Calculated properties

Measurements on Si0.5Ge0.5 (alloy, amorphous) find an optical gap of 1.43 eV (film, hydrogenated a-Si,Ge:H, about 50 at.% Ge, magnetron sputtered, Tauc plot).
Q: What does HSE06@PBE give for the (001) surface of SiGe (space group C2/c) (11.1 Å film, hydrogen-capped)?
A: The computed electronic band gap is 1.8 eV.

Q: What does DFT (PBE) give for the (100) surface of AlTaO4 (space group C2/m) (17.4 Å film)?
A: The computed electronic band gap is 3.8 eV.

Q: What does DFT (PBEsol) give for the (11-20) surface of PtCu2 (space group P-3m1) (5.4 Å film)?
A: The computed electronic band gap is 0.0 eV.

In the lab, GaAs (phase not stated) shows a band gap of 1.43 eV (low-temperature grown).
Task: estimate the PBE+D4 result for a 2H-gallium arsenide(11$\bar{2}$0) slab (6.0 Å thick layer).
Answer: computed electronic band gap 0.8 eV

Task: estimate the HSE06 hybrid DFT result for BaSrCa$_2$F$_8$ (space group P2/m, no. 10).
Answer: computed electronic band gap 8.7 eV

Q: What does revPBE give for the (001) surface of Fe4Ni (space group I4/mmm) (21.3 Å film)?
A: The computed electronic band gap is 0.0 eV.

Task: estimate the MS2 result for the (110) surface of antifluorite Li2Se (space group Fm-3m) (8.5 Å film).
Answer: computed electronic band gap 3.7 eV

Task: estimate the DFT-LDA result for an In$_2$Al$_2$PAs$_3$(010) slab (space group Cm, no. 8) (4.1 Å thick layer).
Answer: computed electronic band gap 1.7 eV

Task: estimate the DFT (PBEsol) result for NbReSi$_4$ (space group C2/m, no. 12).
Answer: computed electronic band gap 0.0 eV

Task: estimate the DFT (PBEsol) result for the (100) surface of Pb2Be2MgS5 (space group C2/m) (6.4 Å film).
Answer: computed electronic band gap 0.7 eV

Experiment gives CoTiO3 (R-3) a band gap of 2.28 eV.
Q: What does r2SCAN+rVV10 give for CoTiO$_3$ (cobalt(II) titanate) (space group R$\bar{3}$, no. 148)?
A: The computed electronic band gap is 1.0 eV.

Task: estimate the HSE06@PBE result for a 2D slab of GeC (germanium carbide) (space group P6$_3$/mmc, no. 194) (2 layers thick).
Answer: computed electronic band gap 1.8 eV

Task: estimate the HSE06@PBE result for the (001) face of LiAlO$_2$ (lithium aluminum oxide) (space group P4$_1$2$_1$2, no. 92) (7.9 Å thick layer).
Answer: computed electronic band gap 5.4 eV

Task: estimate the DFT (PBE) result for a TaW(100) slab (space group Cmmm, no. 65) (11.2 Å thick layer).
Answer: computed electronic band gap 0.0 eV

As measured, bulk SnSe (B29, Pnma) has a band gap of 0.88 eV.
Q: What does LAK give for a rock-salt tin monoselenide(001) slab (space group Fm$\bar{3}$m, no. 225) (6.0 Å thick layer)?
A: The computed electronic band gap is 1.4 eV.

Measurements on WTe2 (1T' monolayer, Pmn21) find a band gap of 0.06 eV (monolayer, film, ARPES).
Task: estimate the HSE06@PBE result for a 2D slab of 2H-tungsten ditelluride (space group P6$_3$/mmc, no. 194) (4 layers thick) (remark: doubtful: the step to a band edge, which was taken from another method's bands, may not hold here).
Answer: computed electronic band gap 1.3 eV

Q: What does HSE06@PBE give for a 2D slab of ordered SnS$_{1.5}$Se$_{0.5}$ (space group C2/m, no. 12) (2 layers thick)?
A: The computed electronic band gap is 1.9 eV.

Task: estimate the HSE06@PBE result for a (110) film of GaSb (about 9 Å thick, with As for the outermost Sb).
Answer: computed electronic band gap 1.1 eV

Task: estimate the vdW-DF-C09 result for a TiNb$_2$N$_3$(010) slab (space group Cmcm, no. 63) (15.3 Å thick layer).
Answer: computed electronic band gap 0.0 eV

Q: What does HSE06@PBE give for a 2D slab of ordered PtSe$_{1.5}$S$_{0.5}$?
A: The computed electronic band gap is 2.0 eV.

Task: estimate the WC result for a NbMo(010) slab (space group Cmmm, no. 65) (11.5 Å thick layer).
Answer: computed electronic band gap 0.0 eV

Q: What does DFT (PBEsol) give for an ordered InP$_{0.5}$Sb$_{0.5}$(11$\bar{2}$0) slab (space group R3m, no. 160) (6.6 Å thick layer)?
A: The computed electronic band gap is 0.3 eV.

Task: estimate the PBE+D3(BJ) result for a 2D slab of ordered In$_{0.5}$Ga$_{0.5}$S (space group P$\bar{3}$m1, no. 164) (1-layer).
Answer: computed electronic band gap 2.0 eV

Q: What does DFT (PBE) give for ordered Ge$_{0.7}$Si$_{0.3}$ (space group Imm2, no. 44)?
A: The computed electronic band gap is 0.3 eV.